With r2SCAN+rVV10, we obtain for BaAl2Te4 in P4/nbm a magnetization M of 0.0 Bohr magnetons per atom.
With AMSET without the carriers' screening of phonons (r2SCAN's bands fitted to HSE06's, with spin-orbit coupling), we obtain for Mg2CdS3 in Cmc21 (temperature: 600, bands: hse06, carriers: electrons, doping: 19) a μe (AMSET, 600 K) of 39 cm2/V·s, an electron drift mobility along the second-best axis at T = 600 K from AMSET of 39 cm2/V·s, a Fröhlich scattering fraction for electrons in the impurity-free crystal at 600 K of 93 %, a polar optical phonon scattering rate of electrons in the pure crystal at 600 K of 148.9 per ps, an electron mobility at n = 10¹⁹ cm⁻³ and 600 K (AMSET) of 31 cm2/V·s and a σ (AMSET, ne = 10¹⁹ cm⁻³, T = 600 K) of 49 S/cm.
Experimentally, CuO (C2/c) has a shear modulus of 47 GPa (polycrystal, measured elastic data extrapolated to full density) and a Young's modulus of 125 GPa (polycrystal, measured elastic data extrapolated to full density). Calculations on monoclinic CuO in C2/c with r2SCAN+U yield a shear modulus of elasticity of 29 GPa and a modulus of elasticity in tension of 80 GPa.
Calculations on Mn5Ir in Cmmm with DFT (r2SCAN) yield a formation energy per atom of -0.2 eV atom⁻¹.
Calculations on Sc4NiIr2 in R-3m with DFT (r2SCAN) yield a shear modulus of elasticity of 50 GPa and a modulus of elasticity in tension of 133 GPa.
With DFT (r2SCAN), we obtain for Zr8ON2 in C2/m a r2SCAN resistivity of a square wire of width 8 nm at 300 K of 75.5 μΩ cm.
Calculations on ThOs2Si2 in I4/mmm with rev-vdW-DF2 yield a crystal density of 12.77 g/cm³, a formation energy ΔEcp relative to the most competing phases of -116 meV/atom and a DOS(EF) of 0.55 per eV per atom.
With r2SCAN, with independent particles, we obtain for Rb12Na in Im-3 a thin-film extinction coefficient (k) at λ = 248 nm of 0.07 and a 248 nm refractive index (RI) of the film of 0.84.
With r2SCAN+U+rVV10, we obtain for barium hexafluorotitanate in R-3m a mean atomic volume of 14 Å^3/atom.
Calculations on pyrochlore calcium pyrotantalate with hybrid DFT (HSE06) yield a lattice thermal conductivity along the most conductive direction at 300 K from the Boltzmann transport equation with HSE06 of 3.02 W/(m·K).
With Boltzmann equation in the hybrid HSE06, we obtain for hexagonal lithium peroxide in P63/mmc a HSE06 BTE fraction of phonon thermal conductivity arising from intermode tunneling at 300 K of 12.68 %, a lattice thermal conductivity anisotropy ratio κ_max/κ_min at 300 K (BTE, HSE06) of 1.19, a smallest principal value of the HSE06 BTE lattice thermal conductivity tensor at 300 K of 4.39 W/(m·K), a mean relative phonon linewidth at 300 K (BTE, HSE06) of 5.28 % and a Tr(κph)/3 at 300 K at the HSE06 level of 4.94 W/(m·K).
With r2SCAN+U, we obtain for Cu2NiSiO5 in C2/m a calculated Kane energy at the minimum direct band gap of 0.01 eV, a calculated offset of the absorption edge above Eg of 0.21 eV, a Δn(589 nm) of 0.091 and a n(589 nm) of 2.25.
With r2SCAN, from the elastic constants, we obtain for Al4GeO8 in C2/m a polycrystalline longitudinal sound velocity of 9.17 km s⁻¹, a vt (polycrystal) of 5.24 km s⁻¹ and a Debye temperature θD calculated from elastic constants of 797 K.
Calculations on zinc chromate in Cmcm with r2SCAN+rVV10 yield a crystal density of 4.29 g/cm³, a formation energy ΔEcp relative to the most competing phases of -58 meV/atom and a cohesive energy per atom of 4.61 eV atom⁻¹.
Calculations on diniobium carbide in P-3m1 with DFT (r2SCAN) yield a line resistivity at 8 nm linewidth and 300 K (square cross-section, r2SCAN with any spin-orbit coupling correction) of 51.9 μΩ cm, a Drude relaxation time at 300 K of 21.6 fs, a phonon-limited resistivity at 77 K from the Ziman formula (r2SCAN, including any spin-orbit correction) of 2.51 μΩ cm, an unscreened plasma frequency ωp from the r²SCAN functional of 3.12 eV, a relative increase in electron-phonon resistivity with temperature at 300 K in r²SCAN (spin-orbit correction included, if any) of 0.415 % per K and a resistivity anisotropy ρ_max/ρ_min (r2SCAN, with any spin-orbit correction) of 1.19.
Calculations on Sc2Cu5Al5 in P-6m2 with Meep, on r2SCAN yield a wire-grid polarizer extinction ratio at 365 nm of 30.3 dB and a wire-grid transmission for the passed polarisation at 365 nm of 67 %.
With Boltzmann equation in r2SCAN+rVV10, with Sb's mass set to 74.9, we obtain for In4SbAs3 in P-43m (temperature: 300, mass of: Sb, mass: 74.9) (remark: without scattering by electrons) a κL along b at 300 K (r2SCAN, phonon BTE, modified mass for one element) of 17.38 W/(m·K) and a c-axis lattice thermal conductivity at 300 K from the Boltzmann transport equation in r2SCAN with the atomic mass of one element altered of 17.38 W/(m·K).
Calculations on Ba3BiO in Pm-3m with the Boltzmann equation for a metal (on r2SCAN's electron-phonon coupling, with PBEsol's spin-orbit correction) yield an electron mean free path λ at 300 K (r2SCAN, with any SOC correction) of 5.2 nm, a resistivity due to electron-phonon scattering at 300 K of 45.11 μΩ cm, a line resistivity at 8 nm linewidth and 300 K (square cross-section, r2SCAN with any spin-orbit coupling correction) of 67.4 μΩ cm, an electron Drude lifetime τD at T = 300 K from r2SCAN, with spin–orbit correction if any of 9.8 fs, a resistivity anisotropy ρ_max/ρ_min (r2SCAN, with any spin-orbit correction) of 1.00 and an electrical resistivity due to phonon scattering at 300 K in the direction of highest conductivity (r²SCAN plus any spin-orbit coupling correction) of 45.11 μΩ cm.
Calculations on MgAu2 in Pnma with r2SCAN+rVV10 yield a signed spin polarisation of the current (majority +, minority −) of 0.00 %, a vF (rms) of 11.25 10⁵ m/s, a smallest unscreened plasma frequency for any polarisation direction of 6.82 eV, a ρλ of 11.6 10⁻¹⁶ Ω m², a (ρλ)_min (best transport axis) of 10.8 10⁻¹⁶ Ω m² and a resistivity–mean free path product along the least favorable axis of 12.1 10⁻¹⁶ Ω m².
With DFT-PBEsol, we obtain for Nb3Pd in Cmmm a mean atomic volume of 17 Å^3/atom.
With G₀W₀@r2SCAN (with r2SCAN's spin-orbit coupling added), we obtain for AgZn2InS4 in I-42m a calculated offset of the smallest direct gap above the band gap in G0W0 with SOC of 0.00 eV.
Calculations on La2ZnNiO6 in P21/c with r2SCAN+U yield a mean atomic volume of 12 Å^3/atom.
Calculations on Ca2MnAs2 in Ibam with hybrid DFT (HSE06) yield a calculated energy gap of 1.9 eV.
Calculations on the (11-21) W5N6 surface in P63/mcm with DFT (r2SCAN) yield a workfunction of 4.5 eV.
Calculations on MnIr2Al4 in R-3m with r2SCAN, with independent particles yield a thin-film extinction coefficient (k) at λ = 365 nm of 1.86 and a 365 nm refractive index (RI) of the film of 2.15.
Calculations on Zn2TeS in Cm with BSE on r2SCAN yield a S K-edge XLD of 0.12 Mb and a Bethe-Salpeter exciton binding energy Eb of the first S 1s absorption peak of -2.3 eV.
Calculations on TiCuGa2 in P4/mmm with linear response in r2SCAN yield an electron-phonon coupling parameter λel-ph of 0.22.
With DFT (r2SCAN), we obtain for the (10-1) surface of Ag2HgSiTe2Se2 in C2 a surface energy σ of 0.2 J m⁻².
With DFT (r2SCAN), we obtain for Nb2Si in I4/mcm a formation energy per atom of -0.6 eV atom⁻¹.
Calculations on ZnBeO2 in Pna21 with Slack's formula on r2SCAN's elastic constants yield a lattice thermal conductivity at 300 K from the Slack model of 9.29 W/(m·K).
With r2SCAN+rVV10, we obtain for La4SiO2 in R-3m a calculated energy gap of 0.0 eV.
Calculations on CaCo2Si3 in Cmcm with DFT (r2SCAN) yield a magnetization M of 0.0 Bohr magnetons per atom.